Compound & Symmetry & System & Functional & Remark & Result & expt. \\
\hline
MnBi2Te4 & - & free-standing 2D crystal, biaxial in-plane strain ε = +3% & PBE & - & EA 4.3 eV & - \\
ordered W0.25Mo0.75S2 & Pmm2 & - & PBE+D3(BJ) & - & εs 13 & - \\
Sn4S5Se3 & - & sheet, +2.4% biaxial strain in its plane & PET-OMAD-S (machine-learned potential) & - & elastic strain energy 11.13 meV atom⁻¹; avg. in-plane σ2D (tension > 0) 1.772 N/m & - \\
InGa2Sb3 & Imm2 & - & PBE & - & E_form -0.1 eV per atom & - \\
SnZnSe2 & P-6m2 & - & LDA & doubtful: it includes the strain energy of another functional's geometry & E_form -0.3 eV per atom & - \\
full-Heusler Co2FeAl & - & keeping the Co2FeSi lattice & PW91 & - & magnetization M 1.2 μB/atom & unstrained Co2FeAl (Fm-3m): saturation moment per atom 1.24 μB (bulk) \\
NaFeSn2O6 & C2/c & +1.6% (001) biaxial strain, out-of-plane dimension fixed & r²SCAN & not the ground state & magnetization M 0.5 μB/atom & - \\
ordered Sn0.2Si0.8C & Cm & +0.5% [010] uniaxial strain & PET-OMAD-S (machine-learned potential) & - & atomic volume 11 Å³/atom & - \\
TaVN2 & Imm2 & -4.5% strain along [010], no Poisson relaxation & PBE & - & computed bandgap energy 0.0 eV & - \\
SnSiO4 & P2 & on the lattice of TiSiO4 & HSE06 & - & computed bandgap energy 4.6 eV & - \\
HfZrO4 & Pc & -4.5% biaxial strain in the (001) plane & PET-MAD-S 1.6 (machine-learned potential) & - & elastic strain energy 72.43 meV atom⁻¹; average of the two in-plane principal stresses (tension taken as positive) -24.24 GPa & - \\
Ba2TiSnO6 & P4/mmm & +1% uniaxial strain along [100] & LDA & - & computed bandgap energy 2.3 eV & - \\
InSe & - & free-standing 2D crystal, biaxial in-plane strain ε = +2% & LDA & without LO-TO splitting & top zone-centre optical mode 227 1/cm & - \\
SiC & P-6m2 & - & PW91 & - & atomic volume 9 Å³/atom & SiC (R3m): volume 10.34 Å³/atom (diffraction) \\
SmCr2Fe4Sb6 & Cmcm & - & PBE & - & atomic volume 18 Å³/atom & - \\
CuCo & P-6m2 & keeping the RhCo lattice & PBE & - & magnetization M 0.9 μB/atom & - \\